DFT results

## infinite-layer CuCaO2, +3% biaxial strain in the (100) plane
SOGGA results
remark: without LO-TO splitting
highest-frequency Γ mode without LO–TO splitting: 657 1/cm
experiment: CuCaO2 (infinite-layer, P4/mmm): highest zone-centre phonon = 573 cm⁻¹ (film, 300 K, infrared reflectivity)

## ZrNbW (Imma)
PET-OMAD-S (machine-learned potential) results
mean atomic volume: 19 A^3/atom

## hexagonal Ir2Si3 (P63/mmc)
HSE06 results
remark: without LO-TO splitting
highest-frequency Γ mode without LO–TO splitting: 392 1/cm

## trigonal CuAgF6 (P312)
mTASK results
reciprocal of the direction-averaged inverse hole effective mass: 1.555 m₀
maximum atom-resolved spin moment: 1.007 μ_B

## cubic TiZnF6 (Fm-3m)
LDA results
remark: doubtful: it includes the strain energy of another functional's geometry
heat of formation: -3.2 eV atom⁻¹

## In2Al4AsP3Sb2 (C2)
optB88-vdW results
effective mass of electrons: 0.10 m₀

## tetragonal BiBaO2I (I4mm), +2.25% shear strain between [100] and [001]
PBEsol results
lowest q = 0 optical phonon frequency ν_opt (minus sign if imaginary): 53.87 1/cm
mean high-frequency relative permittivity: 5.881
static refractive index n(0) averaged over directions: 2.425

## AgCu (R-3m)
r2SCAN+SOC results
mean atomic volume: 15 A^3/atom